First-principles data

VPd2 [Immm], uniaxial strain ε = -2.4% along [001] / rev-vdW-DF2 (remark: without LO-TO splitting) / highest-frequency Γ mode without LO–TO splitting 233 cm⁻¹
hexagonal GaN, +1% (11-20) biaxial strain / DFT (PBEsol) (remark: without LO-TO splitting) / highest-frequency Γ mode without LO–TO splitting 663 cm⁻¹ [experimental value: unstrained GaN (P63mc): highest zone-centre phonon = 692 cm⁻¹ (300 K, inelastic x-ray scattering)]
Pd2NiSi6 [P-3m1] / DFT (r2SCAN) / ρ_calc 5.411 g cm⁻³ / mean nearest-neighbor separation 2.401 Å / lattice parameter along the a axis 3.963 Å / unit-cell parameter c 9.927 Å / mean distance d_avg of the 8 nearest atoms from the Pd site 2.479 Å
BaMg5P4 [P-3m1] / optB88-vdW / bulk elastic modulus 58 GPa
Hf2ZrPtS8 [C2/m] / DFT (PBEsol) / atomic volume 21.2 Å3/atom
GaAlNP [Pmc21] / PET-OMAD-S (machine-learned potential) / bulk elastic modulus 116 GPa
Cu2In [Cmcm], +0.5% (001) biaxial strain / PBEsol+D3(BJ) / atomic volume 14.1 Å3/atom
β′-TiCu4 / EAM (force field) / lowest zone-center optical phonon frequency (negative if imaginary) 137.5 cm⁻¹
Zn2TaN3 [Cmc21] / DFT (PBEsol) / static εr 12.7
Mo2Al3 [C2/m] / DFT (PBEsol) (remark: without LO-TO splitting) / highest-frequency Γ mode without LO–TO splitting 374 cm⁻¹
hcp Cd [P63/mmc], at 1.5 GPa / SOGGA (remark: without LO-TO splitting) / highest-frequency Γ mode without LO–TO splitting 113 cm⁻¹
LaAuZn2Ga [I4mm] / BLYP (remark: doubtful: it includes the strain energy of another functional's geometry) / formation enthalpy -0.51 eV/atom
PtNiCuAl3 [P4mm] / HSEsol / DOS near EF (about ±0.2 eV) 0.241 states/eV per atom
InGa4P4Sb [R3m] / SG4 / atomic volume 22.6 Å3/atom
Zr2MnZn3 [R-3m] / PBEsol+DMFT / calculated band gap 0.00 eV
NbPdGe [P-6m2] / PET-OMat-S (machine-learned potential) / formation enthalpy -0.39 eV/atom